Computed values

[PBEsol+DMFT] Fe5B2Si in I4/mcm: maximum long-time d-shell magnetic moment in the paramagnetic phase = 1.142 μ_B, highest instantaneous on-site magnetic moment of the d electrons = 2.027 μ_B
[r²SCAN] Nb3B2 in P4/mbm: N(E) within ~0.4 eV of E_F = 0.290 states/eV per atom
[r²SCAN] HfAgZn in P-62m, neutral Ag-on-Hf antisite, 27-atom cell: average outward displacement of the defect's nearest neighbors = -0.009 Å, maximum atomic displacement in the host lattice = 0.043 Å
[HSE06] Heusler TiRu2Si(110) surface, 6.3 Å film: computed band gap E_g = 0.00 eV; vs measured: bulk TiRu2Si (Fm-3m): band gap = 0.24 eV (polycrystal)
[r2SCAN+D3(BJ)-ATM+SOC] Ga7AlSb8 in Pmm2, neutral Ga vacancy (site 1 of 5), 32-atom cell, from the pure elements (remark: doubtful: it includes the strain energy of another functional's geometry): defect formation enthalpy ΔH_f = 2.45 eV
[LDA] RbAg3Te2 in P-3m1, neutral H interstitial, 36-atom cell: total spin moment per cell = 1 μ_B, largest single-site spin moment (m_max) = 0.178 μ_B
[rVV10] GeBi2S2Te2 in R3m, sheet, 1 layer: cleavage energy = 0.49 J/m2
[HSE06] PbSnSe2 in R-3m (remark: doubtful: it includes the strain energy of another functional's geometry): ΔE_f = -0.50 eV/atom